Compound; Space group; Theory; Remark; Highest zone-center phonon [cm⁻¹]; lab value
T′-Nd₂CuO₄; I4/mmm; rev-vdW-DF2; without LO-TO splitting; 505; highest zone-centre phonon = 511 cm⁻¹ (tetragonal T' structure, single crystal, infrared reflectivity)
WOCl₄; I4; optB86b-vdW; without LO-TO splitting; 775; -
rock-salt MnO; Fm3̄m; BEEF-vdW; without LO-TO splitting; 178; highest zone-centre phonon = 267.8 cm⁻¹ (rock salt, paramagnetic, single crystal, 300 K, inelastic neutron scattering)
gamma-CuBr; F-43m; r2SCAN; without LO-TO splitting; 132; highest zone-centre phonon = 135 cm⁻¹ (77 K, inelastic neutron scattering)
pyrophanite (MnTiO₃); -; PBE+U; without LO-TO splitting; 659; highest zone-centre phonon = 684 cm⁻¹ (ilmenite, ceramic, 300 K, Raman spectroscopy)
NaNO₂; Imm2; r2SCAN+D4; without LO-TO splitting; 1369; highest zone-centre phonon = 1327 cm⁻¹ (powder, Raman)
GaSb; -; PBE; without LO-TO splitting; 210; highest zone-centre phonon = 225.6 cm⁻¹ (zinc blende, Raman scattering)
chalcostibite CuSbS₂; Pnma; revPBE+D3; without LO-TO splitting; 364; CuSbS2 (chalcostibite, Pnma): highest zone-centre phonon = 335 cm⁻¹ (film, Raman)